Computed values

According to LDA, CdCl2 (R-3m, #166) has a V/N of 22.2 Å3/atom. Experimentally, it has a volume of 24.94 Å³/atom (diffraction).
According to PBEsol, Cd4SSe3 (Cm) has a unit-cell edge length a of 15.70 Å, a b lattice parameter of 4.251 Å, a unit cell dimension c of 7.360 Å, a calculated density of 5.499 g/cm³, an average nearest-neighbor distance of 2.577 Å and a conventional unit-cell parameter β of 118.0 deg.
According to PBEsol, FeLi3N2 (Ibam, #72) (+0.5% [010] uniaxial strain) has a density of states within about 0.4 eV of the Fermi energy of 0.371 states/eV per atom, a spin polarization ratio near the Fermi energy of -32.16 %, a max. atomic spin moment ms of 0.621 μB, a strain energy Es of 0.067 meV atom⁻¹ and a σ_uniaxial (tensile > 0) of 1.193 GPa.
According to PBEsol, LiRhAl2 (Fm-3m) (+1% biaxial strain in the (001) plane) has a calculated density of 5.046 g/cm³, an average nearest-neighbor distance of 2.597 Å, a minimum first-shell distance around Rh of 2.597 Å, a distance from Rh to its farthest first-shell neighbor of 2.597 Å and a strain along the (001) plane normal of -1.277 %.
According to PBE0, ScIn2AlN4 (Fmmm) has a calculated band gap of 2.68 eV.
According to PBEsol, Ag3AsO3 (R3c, #161) ((0001) plane strained biaxially by -1%) has a calculated minimum direct energy gap of 2.126 eV.
According to PBEsol, Al3PAs2 (P3m1, #156) has a minimum optical phonon frequency ω_min at the Γ point (imaginary modes negative) of 65.13 cm⁻¹ and a ⟨ε∞⟩ of 9.107.
According to PET-OMat-S (machine-learned potential), Sn2Zn3Pt3 (P-6m2, #187) ((0001) plane strained biaxially by -1.5%) has a V/N of 17.0 Å3/atom.
At the PBEsol level, InScYN3 (Imm2, #44) (sheared by +3.6% between the [001] and [100] axes) shows a calculated band gap of 1.14 eV.
According to MS2, TiMgO3 (Pm-3m, #221) (under 8 GPa) has a calculated band gap of 2.08 eV. In experiments on TiMgO3 (geikielite, R-3) at ambient pressure, the band gap is 3.7 eV.
According to PBE+rVV10L, TaVCN (Pmm2) (+1.5% uniaxial strain along [100]) has a calculated band gap of 0.00 eV.
According to PET-OMat-S+D3(BJ) (machine-learned potential), HgLu2S4 (Fd-3m, #227) has a bulk modulus B0 of 71 GPa.